Computed values

r2SCAN+rVV10 gives a (10-1) slab of LiGaI4 [No. 14] an E_surf of 0.17 J/m^2. a learned potential, on a structure that the potential relaxed and DFT didn't gives CoAgAs [No. 216] a volume after relaxation with a machine-learning interatomic potential instead of DFT of 16.22 Å³ per atom, a MLIP formation energy (MLIP-relaxed structure, no DFT relaxation) of 0.225 eV per atom and an energy relative to competing phases from a machine-learning potential, on a geometry optimized with the potential but not with DFT of 451 meV/atom. r2SCAN predicts that TlTaO3 [No. 99] has a mean atomic volume of 16.1 Å³ per atom. r2SCAN+rVV10 gives RePdP2 [No. 14] a D_calc of 10.05 g/cm^3, an energy relative to competing phases of 28 meV/atom, a crystal binding energy relative to isolated atoms of 5.32 eV per atom and a N(EF) of 0.09 per eV per atom. r2SCAN predicts that Co2Ni4Si3 [No. 62] has an αV/3 at room temperature (r2SCAN, full QHA) of 11.2 ×10⁻⁶ K⁻¹, a degree of cancellation of the positive thermal expansivity contribution by negative-γ phonon modes at room temperature (r2SCAN meta-GGA) of 0.00 %, a minimum eigenvalue of the thermal expansion tensor at room temperature calculated with r2SCAN of 9.7 ×10⁻⁶ K⁻¹ and a maximum coefficient of linear thermal expansion in any direction at room temperature (r2SCAN) of 12.1 ×10⁻⁶ K⁻¹. r2SCAN predicts that scheelite-type BaMoO4 [No. 88] has a bulk modulus of 63 GPa. In the lab, BaMoO4 (I41/a) shows a bulk modulus of 56 GPa (scheelite, high-pressure synchrotron powder X-ray diffraction). r2SCAN+rVV10 predicts that BiCu3O4 [No. 10] has a mean atomic volume of 13.4 Å³ per atom. r2SCAN+rVV10 gives Rb2(NH2)Cl [No. 26] a D_calc of 3.18 g/cm^3, an energy relative to competing phases of 18 meV/atom and a crystal binding energy relative to isolated atoms of 3.11 eV per atom. r2SCAN predicts that ThCo2Si2 [No. 139] has a maximum magnetic moment on an individual atom of 0.82 μB, a magnetization of 0.21 T, a modulus of the electron spin polarization P(EF) of 13 % and an energy of the lowest non-ferromagnetic order relative to the ferromagnetic state of 7 meV per magnetic atom. r2SCAN gives Fe3Cu5 [C2/m] a maximum magnetic moment on an individual atom of 2.84 μB and a modulus of the electron spin polarization P(EF) of 35 %. r2SCAN predicts that V2NiCuSi2 [Pmn21] has a modulus of elasticity in shear of 88 GPa and a Young's modulus E of 222 GPa. r2SCAN+rVV10 gives Ag4WTe4 [No. 215] a formation energy from the elements of 0.22 eV per atom. r2SCAN gives Na2HgSn [No. 129] a calculated band gap of 0.00 eV. r2SCAN+U gives Fe2GeO5 [No. 55] a bulk modulus of 137 GPa. HSE06 gives BeMnAlBO6 [No. 14] a calculated smallest valence-to-conduction band separation at the same k-point of 3.18 eV, a D_calc of 4.19 g/cm^3 and an energy relative to competing phases of 72 meV/atom. r2SCAN predicts that LiSiBO4 [No. 7] has a modulus of elasticity in shear of 78 GPa and a Young's modulus E of 187 GPa. r2SCAN predicts that TiTa2AgZnSn2Ge [No. 75] has a total magnetic moment per atom of 0.03 Bohr magnetons per atom. r2SCAN+rVV10 predicts that Sb4Se5S [No. 31] has a formation energy from the elements of -0.29 eV per atom. r2SCAN+rVV10 gives Bi3O4 [No. 15] a total magnetic moment per atom of 0.00 Bohr magnetons per atom. AFQMC on cohesion (with the RPA's size correction) predicts that MgSnN2 [Pna21] has a cohesive energy from auxiliary-field quantum Monte Carlo of 4.20 eV per atom and a correlation fraction of the cohesive energy (E_coh^corr/E_coh) of 50 %. r2SCAN+rVV10 gives Bi2CrSbS6 [No. 11] a D_calc of 5.54 g/cm^3, an energy relative to competing phases of 30 meV/atom and a crystal binding energy relative to isolated atoms of 3.56 eV per atom. HSE06 predicts that tetragonal scheelite BiVO4 has a calculated smallest valence-to-conduction band separation at the same k-point of 3.37 eV and a calculated band gap in the presence of spin-orbit coupling of 3.10 eV. r2SCAN predicts that Co2ZnSi [No. 225] has a D_calc of 8.11 g/cm^3, an energy relative to competing phases of 33 meV/atom, a crystal binding energy relative to isolated atoms of 4.14 eV per atom and a N(EF) of 0.30 per eV per atom. r2SCAN predicts that Sc16RuGa6Al8Si [No. 225] has a D_calc of 4.12 g/cm^3, a crystal binding energy relative to isolated atoms of 4.33 eV per atom and a N(EF) of 0.339 per eV per atom.